[WC] KTlSeS in Ima2, No. 46, uniaxially strained by +2.25% along [010]: calculated smallest valence-to-conduction band gap at the same k-point = 1.222 eV
[SevenNet-l3i5 (machine-learned potential)] Li6NO5I in F-43m, No. 216: minimum optical phonon frequency ω_min at the Γ point (imaginary modes negative) = 132.7 cm^-1
[r2SCAN] ZrNbAs in I4/mmm, No. 139: mass density = 7.771 g/cm3, mean nearest-neighbor separation = 2.764 Å, unit-cell edge length a = 3.906 Å, c lattice constant = 14.51 Å, mean bond length between the As site and its 9 nearest neighbours = 2.794 Å
[PBEsol+D3] SrSbH in R3m (remark: doubtful: the gap is so narrow that the bands may be crossed or inverted): calculated smallest valence-to-conduction band gap at the same k-point = 1.304 eV
[HSE06] Ca2SiGe3O10 in P-1, No. 2 (remark: doubtful: it includes the strain energy of another functional's geometry): formation energy referenced to the C2/c phases of CaGe2O5 and CaSi2O5 = 27.01 meV per atom
[r²SCAN+D4] Ba2BeN2 in I4/mmm, No. 139 (remark: doubtful): mean high-frequency relative permittivity = 5.769, isotropically averaged refractive index n(λ → ∞) = 2.402
[PET-MAD-S 1.6 (machine-learned potential)] Ga5PAs4 in I-4m2, No. 119: volume = 22.3 Å³/atom
[WC] LiMgSb in P63mc: volume = 23.7 Å³/atom
[PBEsol] ZnTl2SnAs4 in I-42m: B0 = 53 GPa
[MACE-MPA-0 (machine-learned potential)] CaCdO2 in P4/mmm, No. 123: volume = 13.8 Å³/atom
[MACE-MPA-0 (machine-learned potential)] Ta2W3C5 in Amm2, No. 38: arithmetic mean of the Voigt and Reuss shear moduli = 186.0 GPa, Young's modulus E in the Hill approximation = 484.8 GPa, Voigt-Reuss-Hill Poisson ratio ν_VRH = 0.303, longitudinal wave speed cL in a polycrystal = 6.614 km/s, transverse elastic wave velocity in the polycrystal = 3.515 km/s, Debye temperature ΘD from the average sound velocity = 530.1 K
[HSE06] Zr2SnPtS8 in P3m1, No. 156, using the Ti2SnPtS8 cell parameters: calculated smallest valence-to-conduction band gap at the same k-point = 1.992 eV
[PET-MAD-S 1.6 (machine-learned potential)] Cs3AuC4N4 in R3c: volume = 25.1 Å³/atom
[r2SCAN] epsilon-Ag3Sn in Pmmn, No. 59, uniaxially strained by -0.75% along [010]: volume = 18.8 Å³/atom [experiment: unstrained Ag3Sn (Pmmn): volume = 18.49 Å³/atom (diffraction)]
[PBEsol] Nb6SnBi in Pm-3: N(E) within ~0.2 eV of EF = 1.230 states/eV per atom
[PBEsol] Sr2GeO4 in Ama2: total energy with respect to the P21/c structure = 51.64 meV per atom
[r2SCAN] Na2LiAs in P63/mmc, No. 194: volume = 21.5 Å³/atom
[LDA] Sn3Ge2SiN8 in R3m, No. 160: electron effective mass = 0.22 mₑ
[SevenNet-l3i5 (machine-learned potential)] Hf3ScP4 in P3m1: volume = 18.3 Å³/atom
[PBE0-1/3] LiYS2 in R-3m, No. 166: calculated smallest valence-to-conduction band gap at the same k-point = 5.336 eV
[r²SCAN+SOC] Ru2AgGa4 in I4/mmm, No. 139: volume = 15.6 Å³/atom
[PET-MAD-S 1.6 (machine-learned potential)] Ag2Zr2Zn in I4/mmm: elastic stiffness constant C44 = 52.58 GPa, Voigt-Reuss-Hill Poisson ratio ν_VRH = 0.376
[HSE06] CaC2-type barium dioxide: volume = 16.5 Å³/atom [experiment: volume = 16.33 Å³/atom (diffraction)]
[PET-MAD-S 1.6 (machine-learned potential)] ZrTiMoPd in F-43m, No. 216: formation energy = -0.38 eV atom⁻¹
[r²SCAN+D4] La2Br4ICl in Amm2, No. 38, external pressure of 4 GPa: static dielectric constant = 9.3
[PBEsol] LaScNi2Al4 in Amm2, No. 38: B0 = 90 GPa
[GAM] Ga3AlP3Sb in R3m: arithmetic mean of the Voigt and Reuss shear moduli = 45.78 GPa, Young's modulus E in the Hill approximation = 111.7 GPa, elastic stiffness constant C11 = 133.3 GPa, elastic stiffness constant C12 = 35.16 GPa, elastic stiffness constant C13 = 28.16 GPa, elastic stiffness constant C33 = 148.0 GPa
[r2SCAN] YCuAs in P-6m2, No. 187: volume = 18.9 Å³/atom
[r2SCAN] Zr6NiGa2 in P-62m, No. 189, external pressure of 6 GPa (remark: without LO-TO splitting): highest Γ-point phonon frequency = 237 cm^-1
[MS1] Sr2MnO3 in Immm, No. 71, uniaxially strained by +1% along [010]: N(E) within ~0.2 eV of EF = 0.126 states/eV per atom, spin polarisation in the vicinity of the Fermi level = 10.92 %, largest local magnetic moment (spin contribution) = 3.214 μB
[HSE06+D3] YHBrI in P63mc, No. 186: minimum optical phonon frequency ω_min at the Γ point (imaginary modes negative) = 11.22 cm^-1
[PBEsol] TiCoMo in Imma: N(E) within ~0.2 eV of EF = 1.336 states/eV per atom, arithmetic mean of the Voigt and Reuss shear moduli = 71.83 GPa, Young's modulus E in the Hill approximation = 193.7 GPa, Voigt-Reuss-Hill Poisson ratio ν_VRH = 0.348, longitudinal wave speed cL in a polycrystal = 6.220 km/s, transverse elastic wave velocity in the polycrystal = 3.003 km/s